Simulation summary

crystal; symmetry; system; method; remark; result; experiment
GeSi7; Pmm2; +3% uniaxial strain along [001], other dimensions held; MACE-MPA-0 (machine-learned potential); -; "elastic strain energy 7.330 meV per atom; uniaxial tensile stress (negative in compression) 3.789 GPa"; -
LaBr2; R3m; -; HSE06+D3(BJ); without LO-TO splitting; highest optical phonon frequency at Γ 193 cm-1; -
orthorhombic ScLaO3; Pnma; [010] axis strained by +2.4%, remaining dimensions unchanged; PBEsol; -; "lowest q = 0 optical phonon frequency ν_opt (minus sign if imaginary) 88.42 cm-1; average high-frequency dielectric constant 5.059; long-wavelength refractive index n_∞ averaged over polarisation directions 2.249"; ScLaO3 (Pnma): refractive index 2.15 (film, ellipsometry at 400 nm)
SnCd2O4; C2/m; -; r2SCANh; -; mean atomic volume 13.2 Å³/atom; SnCd2O4 (Pbam): volume 12.51 Å³/atom (diffraction)